{"compound": "TaTiSi₂", "space_group": "Pmm2, #25", "method": "PBE", "remark": "doubtful: it includes the strain energy of another functional's geometry", "formation energy [eV per atom]": -0.39}
{"compound": "Ga₂AlN₃", "space_group": "P3m1, #156", "method": "PET-MAD-S 1.6+D3(BJ) (machine-learned potential)", "formation energy [eV per atom]": -1.04}
{"compound": "BiGa₃Tl₃Li", "space_group": "P4mm, #99", "method": "PBEsol", "formation energy [eV per atom]": -0.05}
{"compound": "ZnNiPdCu", "space_group": "F4̄3m, #216", "method": "PW91", "formation energy [eV per atom]": -0.24}
{"compound": "Zn₂GeSe₃", "space_group": "P3m1, #156", "method": "PET-MAD-S 1.6 (machine-learned potential)", "remark": "doubtful: it includes the strain energy of another functional's geometry", "formation energy [eV per atom]": -0.53}
{"compound": "Mg8S3Se3Te2", "space_group": "P3m1", "method": "PET-OMat-S (machine-learned potential)", "formation energy [eV per atom]": -1.19}
{"compound": "In2GaPAs2", "space_group": "Immm", "method": "PET-OMat-S (machine-learned potential)", "formation energy [eV per atom]": 0.01}
{"compound": "CrHfN2", "space_group": "P4/mmm", "method": "SevenNet-l3i5 (machine-learned potential)", "formation energy [eV per atom]": -1.09}
{"compound": "boron nitride", "space_group": "P6̄m2, #187", "system": "P6̄m2 before relaxation", "method": "PET-OMat-S (machine-learned potential)", "remark": "doubtful: it includes the strain energy of another functional's geometry", "formation energy [eV per atom]": -1.32, "experimental value": "BN (phase not stated): formation enthalpy = -254.4 kJ/mol (298 K)"}
{"compound": "LaSbTe₃", "space_group": "P2₁/m, #11", "method": "MACE-MPA-0 (machine-learned potential)", "formation energy [eV per atom]": -0.79}
{"compound": "willemite-II silicon nitride", "space_group": "I4̄3d, #220", "method": "PBEsol+D3", "formation energy [eV per atom]": -1.36, "experimental value": "Si3N4 (β, P63): formation enthalpy = -827.8 kJ/mol"}
{"compound": "Zr₂CaSrO₆", "space_group": "I4̄2m, #121", "method": "SevenNet-0 (machine-learned potential)", "formation energy [eV per atom]": -3.24}
{"compound": "Rh₆GeSi", "space_group": "P4/mmm, #123", "method": "r2SCAN+rVV10", "remark": "doubtful: it includes the strain energy of another functional's geometry", "formation energy [eV per atom]": -0.28}
{"compound": "PtSi", "space_group": "P213", "method": "r2SCAN", "remark": "doubtful: it includes the strain energy of another functional's geometry", "formation energy [eV per atom]": -0.43, "experimental value": "PtSi (Pnma): formation enthalpy = -120 kJ/mol (298.15 K)"}
{"compound": "MoSeTe", "space_group": "P3m1", "system": "P3m1 order with 14% unlike pairs", "method": "PBE+D2", "remark": "doubtful: it includes the strain energy of another functional's geometry", "formation energy [eV per atom]": -0.42}
{"compound": "Pb₃GeSe₄", "space_group": "Pm3̄m, #221", "method": "PBE", "remark": "doubtful: it includes the strain energy of another functional's geometry", "formation energy [eV per atom]": -0.41}
{"compound": "VNbTa", "space_group": "Imma, #74", "method": "PET-OMat-S (machine-learned potential)", "formation energy [eV per atom]": 0.03}
{"compound": "Cd₂MgSe₃", "space_group": "P3m1, #156", "system": "P3m1 ordering, 17% unlike pairs", "method": "PBEsol", "remark": "doubtful: it includes the strain energy of another functional's geometry", "formation energy [eV per atom]": -0.75}
{"compound": "GaInSbAs", "space_group": "R3m, #160", "method": "PBE", "remark": "doubtful: it includes the strain energy of another functional's geometry", "formation energy [eV per atom]": -0.21}
{"compound": "RuPd₅Ge₃", "space_group": "Amm2, #38", "method": "WC", "formation energy [eV per atom]": -0.41}
{"compound": "Al₂SeS", "space_group": "P6̄m2, #187", "method": "PBE+D3", "formation energy [eV per atom]": -0.82}
{"compound": "Pt₂Se₃Te", "space_group": "P3̄m1, #164", "method": "PBE+D3(BJ)", "formation energy [eV per atom]": -0.37}
{"compound": "WHf₂", "space_group": "Fmmm, #69", "method": "MACE-MPA-0 (machine-learned potential)", "formation energy [eV per atom]": 0.15}
{"compound": "Ga₂In₂AsSb₃", "space_group": "R3m, #160", "method": "PBE", "formation energy [eV per atom]": -0.15}
{"compound": "HgSnSTe", "space_group": "Pmm2, #25", "method": "PBEsol", "formation energy [eV per atom]": -0.18}
{"compound": "In₄NI", "space_group": "P3m1, #156", "method": "SevenNet-l3i5 (machine-learned potential)", "remark": "doubtful: it includes the strain energy of another functional's geometry", "formation energy [eV per atom]": 0.12}
{"compound": "Al₅InP₆", "space_group": "P3m1, #156", "method": "RPBE", "formation energy [eV per atom]": -0.55}
{"compound": "lead titanate", "space_group": "R3m, #160", "method": "r2SCAN", "formation energy [eV per atom]": -2.58, "experimental value": "PbTiO3 (macedonite, P4mm): formation enthalpy = -1198.7 kJ/mol (298.15 K)"}
{"compound": "TaVSe₄", "space_group": "P6̄m2, #187", "method": "PBE+rVV10L", "remark": "doubtful: it includes the strain energy of another functional's geometry", "formation energy [eV per atom]": -0.74}
{"compound": "Pd₂AgCo₂Si₅", "space_group": "P4mm, #99", "method": "PBE", "remark": "doubtful: it includes the strain energy of another functional's geometry", "formation energy [eV per atom]": -0.14}
{"compound": "Sn₄Rh₆YLa", "space_group": "P6/mmm, #191", "method": "BLYP", "formation energy [eV per atom]": -0.53}
{"compound": "WSnO₅", "space_group": "I4mm, #107", "method": "r2SCAN", "formation energy [eV per atom]": -1.86}